How well do first-principles methods describe krausite (KFe(SO4)2·H2O)?

### Density
| source | value | notes |
|---|---|---|
| r²SCAN+rVV10 | 2.91 g/cm³ | calculated |
| r²SCAN+U | 2.8 g/cm³ | calculated |
| lab | 2.84 g/cm³ | krausite |
| lab | 2.85 g/cm³ | krausite |

### Volume
| source | value | notes |
|---|---|---|
| r²SCAN+U | 12.05 Å³/atom | calculated |
| r²SCAN+rVV10 | 11.62 Å³/atom | calculated |
| lab | 11.94 Å³/atom | diffraction |